DFT results

## monoclinic GeSi2O6 [C2, No. 5], biaxial ε∥ = +2.4%, (001) plane
GGA-PBEsol results
calculated band gap: 4.65 eV

## Hf2VCN2 [Imm2], -1.5% biaxial strain in the (010) plane
rSCAN results
remark: not the ground state; doubtful
calculated band gap: 0.00 eV

## alpha-GaAgO2 [R-3m, No. 166]
HSE results
calculated band gap: 2.03 eV
observed: band gap 2.38 eV (α, delafossite)

## hexagonal WN [P-6m2, No. 187], +1.2% axial strain in the [1-100] direction
LDA results
mean atomic volume: 9.9 Å3/atom
observed: unstrained WN (P-6m2): volume 10.23 Å³/atom (diffraction)